First-principles data

| Compound | Space group | System | Functional | Result | measured |
|---|---|---|---|---|---|
| InGa₃P₂As₂ | Pmm2, No. 25 | +1% (001) biaxial strain | DFT-PBEsol | unit-cell edge length a 4.026 Å; lattice constant b 4.038 Å; lattice constant c 11.24 Å; calculated density 4.867 g/cm^3; ⟨dNN⟩ 2.433 Å; shortest As–neighbor distance in the first coordination shell 2.450 Å | - |
| La₂CH₂ | I4̄m2, No. 119 | - | DFT-r2SCAN | unit-cell edge length a 4.284 Å; lattice constant c 14.29 Å; calculated density 3.694 g/cm^3; ⟨dNN⟩ 2.411 Å; shortest H–neighbor distance in the first coordination shell 2.386 Å; longest H bond length in the first coordination shell 2.449 Å | - |
| WO₂Cl₂ | Pmc2₁, No. 26 | uniaxially strained by -3% along [100] | rev-vdW-DF2 | unit-cell edge length a 7.762 Å; lattice constant b 3.873 Å; lattice constant c 7.675 Å; calculated density 4.127 g/cm^3; ⟨dNN⟩ 1.993 Å; shortest W–neighbor distance in the first coordination shell 1.784 Å | unstrained WO2Cl2 (orthorhombic): density = 4.67 g/cm³ (298 K) |
| Sc₅AlN₆ | C2/m, No. 12 | - | DFT-r2SCAN | unit-cell edge length a 16.29 Å; lattice constant b 3.139 Å; lattice constant c 5.451 Å; calculated density 4.238 g/cm^3; ⟨dNN⟩ 2.194 Å; conventional-cell β 109.3 deg | - |
| gamma-Ge₃N₄ | Fd3̄m, No. 227 | - | DFT-PBE | unit-cell edge length a 8.312 Å; calculated density 6.336 g/cm^3; ⟨dNN⟩ 1.945 Å | a = 8.213 Å (γ, spinel), density = 6.57 g/cm³ (γ, spinel) |
| Hg4Zn4S5Se3 | Cm | +3% uniaxial strain along [100] | DFT-PBEsol | unit-cell edge length a 15.50 Å; lattice constant b 3.994 Å; lattice constant c 14.04 Å; calculated density 6.429 g/cm^3; ⟨dNN⟩ 2.409 Å; shortest Hg–neighbor distance in the first coordination shell 2.535 Å | - |
| MgLa₂O₄ | I4/mmm, No. 139 | - | DFT-r2SCAN | unit-cell edge length a 3.888 Å; lattice constant c 12.52 Å; calculated density 6.424 g/cm^3; ⟨dNN⟩ 2.132 Å | - |
| NiAs-type PtSb | - | - | DFT-PBE | unit-cell edge length a 4.227 Å; lattice constant c 5.537 Å; calculated density 12.28 g/cm^3; ⟨dNN⟩ 2.787 Å; shortest Sb–neighbor distance in the first coordination shell 2.806 Å; longest Sb bond length in the first coordination shell 2.806 Å | a = 4.13, c = 5.482 Å (NiAs type) |
| W₂Mn₃Si | P6₃/mmc, No. 194 | in the ferromagnetic phase | DFT-PBEsol | unit-cell edge length a 4.734 Å; lattice constant c 7.648 Å; calculated density 12.54 g/cm^3; ⟨dNN⟩ 2.456 Å | - |
| Sr4IrNiO8 | Cmmm | - | PBE+U | unit-cell edge length a 5.592 Å; lattice constant b 12.72 Å; lattice constant c 5.595 Å | - |
| CaCdZnSb2 | P3m1 | +2% biaxial strain in the (0001) plane | DFT-PBEsol | unit-cell edge length a 4.613 Å; lattice constant c 7.317 Å; calculated density 5.683 g/cm^3; ⟨dNN⟩ 2.884 Å; shortest Ca–neighbor distance in the first coordination shell 3.211 Å; longest Ca bond length in the first coordination shell 3.213 Å | - |
| TiNbN₂ | C2/m, No. 12 | - | DFT-PBEsol | unit-cell edge length a 13.23 Å; lattice constant b 3.023 Å; lattice constant c 6.104 Å; calculated density 7.072 g/cm^3; ⟨dNN⟩ 2.109 Å; conventional-cell β 103.2 deg | - |
| SnGeSi₂O₈ | Pm, No. 6 | - | DFT-PBEsol | unit-cell edge length a 4.362 Å; lattice constant b 2.870 Å; lattice constant c 8.894 Å; calculated density 5.599 g/cm^3; ⟨dNN⟩ 1.835 Å; conventional-cell β 90.09 deg | - |
| MnFe3 | P-6m2 | - | DFT-PBEsol | unit-cell edge length a 2.436 Å; lattice constant c 7.720 Å; calculated density 9.315 g/cm^3; ⟨dNN⟩ 2.385 Å | - |
| hcp Ru | P6₃/mmc, No. 194 | under an applied pressure of 7.5 GPa | DFT-PBEsol | unit-cell edge length a 2.673 Å; lattice constant c 4.216 Å; calculated density 12.87 g/cm^3; ⟨dNN⟩ 2.613 Å; shortest Ru–neighbor distance in the first coordination shell 2.613 Å; longest Ru bond length in the first coordination shell 2.673 Å | Ru (hcp, P63/mmc) at ambient pressure: a = 2.704, c = 4.282 Å (298 K); Ru (hexagonal, P63/mmc) at ambient pressure: density = 12.45 g/cm³ |
| PtNi₃ | Pmmm, No. 47 | - | DFT-PBEsol | unit-cell edge length a 2.598 Å; lattice constant b 3.518 Å; lattice constant c 5.109 Å; calculated density 13.20 g/cm^3; ⟨dNN⟩ 2.468 Å; shortest Ni–neighbor distance in the first coordination shell 2.410 Å | - |
| Sn₄S₇Se | R3m, No. 160 | - | DFT-PBEsol | unit-cell edge length a 7.394 Å; lattice constant c 17.90 Å; calculated density 4.576 g/cm^3; ⟨dNN⟩ 2.583 Å; shortest Se–neighbor distance in the first coordination shell 2.689 Å; longest Se bond length in the first coordination shell 2.689 Å | - |
| NbMo₂Se₄ | C2/m, No. 12 | uniaxially strained by +3% along [001] | DFT-PBEsol | unit-cell edge length a 13.62 Å; lattice constant b 3.235 Å; lattice constant c 6.461 Å; calculated density 7.718 g/cm^3; ⟨dNN⟩ 2.538 Å; shortest Se–neighbor distance in the first coordination shell 2.490 Å | - |
| ZnSiO₃ | Ibam, No. 72 | +3% (001) biaxial strain | DFT-PBEsol | unit-cell edge length a 9.653 Å; lattice constant b 11.28 Å; lattice constant c 5.383 Å; calculated density 3.206 g/cm^3; ⟨dNN⟩ 1.707 Å; shortest O–neighbor distance in the first coordination shell 1.642 Å | unstrained ZnSiO3 (amorphous): density = 3.86 g/cm³ (glass) |
| SnSiC₂ | P3m1, No. 156 | ordered, space group P3m1, 25% unlike pairs | DFT-PBE | unit-cell edge length a 3.347 Å; lattice constant c 11.04 Å; calculated density 5.300 g/cm^3; ⟨dNN⟩ 1.985 Å | - |
| TaNbN₂ | Pmm2, No. 25 | - | DFT-PBEsol | unit-cell edge length a 2.865 Å; lattice constant b 2.931 Å; lattice constant c 5.074 Å; calculated density 11.76 g/cm^3; ⟨dNN⟩ 2.209 Å; shortest Ta–neighbor distance in the first coordination shell 2.201 Å | - |
| InGa₃Se₃S | P3m1, No. 156 | - | PBE+D3(BJ) | unit-cell edge length a 3.794 Å; lattice constant c 16.04 Å; calculated density 4.926 g/cm^3; ⟨dNN⟩ 2.481 Å; shortest Ga–neighbor distance in the first coordination shell 2.445 Å; longest Ga bond length in the first coordination shell 2.624 Å | - |
| Cd4SSe2Te | P3m1 | - | DFT-r2SCAN | unit-cell edge length a 4.371 Å; lattice constant c 14.27 Å; calculated density 5.395 g/cm^3; ⟨dNN⟩ 2.643 Å; shortest Se–neighbor distance in the first coordination shell 2.664 Å; longest Se bond length in the first coordination shell 2.668 Å | - |
| ZrCl₄ | P2/c, No. 13 | uniaxially strained by +2.4% along [100] | PBE+D3(BJ) | unit-cell edge length a 6.477 Å; lattice constant b 7.354 Å; lattice constant c 6.226 Å; calculated density 2.780 g/cm^3; ⟨dNN⟩ 2.397 Å; shortest Zr–neighbor distance in the first coordination shell 2.326 Å | ZrCl4 (P2/c): a = 6.361, b = 7.407, c = 6.256 Å (X-ray diffraction, on the paper's own axes); unstrained ZrCl4 (monoclinic, P2/c): density = 2.8 g/cm³ |
| Ho₂NiIn₃ | P6₃/mmc, No. 194 | - | DFT-PBE | unit-cell edge length a 5.915 Å; lattice constant c 8.870 Å | - |
| TaTi2Al6 | C222 | at 10 GPa | DFT-r2SCAN | unit-cell edge length a 4.866 Å; lattice constant b 8.326 Å; lattice constant c 6.837 Å; calculated density 5.258 g/cm^3; ⟨dNN⟩ 2.654 Å; shortest Ta–neighbor distance in the first coordination shell 2.667 Å | - |
| TiWO₅ | Pmn2₁, No. 31 | under an applied pressure of 5 GPa | DFT-r2SCAN | unit-cell edge length a 3.750 Å; lattice constant b 3.838 Å; lattice constant c 12.40 Å; calculated density 5.798 g/cm^3; ⟨dNN⟩ 1.792 Å; shortest Ti–neighbor distance in the first coordination shell 1.692 Å | - |
| Cu₃In₂AlO₆ | P3̄m1, No. 164 | - | DFT-PBEsol | unit-cell edge length a 3.150 Å; lattice constant c 17.34 Å; calculated density 6.056 g/cm^3; ⟨dNN⟩ 1.901 Å | - |
| TbMnPt | Pmc21 | - | DFT-PBE | unit-cell edge length a 4.264 Å; lattice constant b 8.080 Å; lattice constant c 6.988 Å | - |
| Bi₃Sb | Pm, No. 6 | uniaxially strained by +0.75% along [001] | DFT-PBEsol | unit-cell edge length a 4.637 Å; lattice constant b 4.467 Å; lattice constant c 6.510 Å; calculated density 9.236 g/cm^3; ⟨dNN⟩ 3.011 Å; shortest Sb–neighbor distance in the first coordination shell 2.988 Å | - |
| Ga₇As₆Sb | I4̄m2, No. 119 | - | DFT-PBEsol | unit-cell edge length a 4.056 Å; lattice constant c 39.96 Å; calculated density 5.351 g/cm^3; ⟨dNN⟩ 2.471 Å; shortest Sb–neighbor distance in the first coordination shell 2.589 Å; longest Sb bond length in the first coordination shell 2.589 Å | - |
| RbNiCl3 | P63/mmc | - | DFT-PBE | unit-cell edge length a 7.111 Å; lattice constant c 5.977 Å; calculated density 3.178 g/cm^3; ⟨dNN⟩ 2.643 Å; shortest Ni–neighbor distance in the first coordination shell 2.414 Å; longest Ni bond length in the first coordination shell 2.414 Å | a = 6.955, c = 5.906 Å (diffraction) |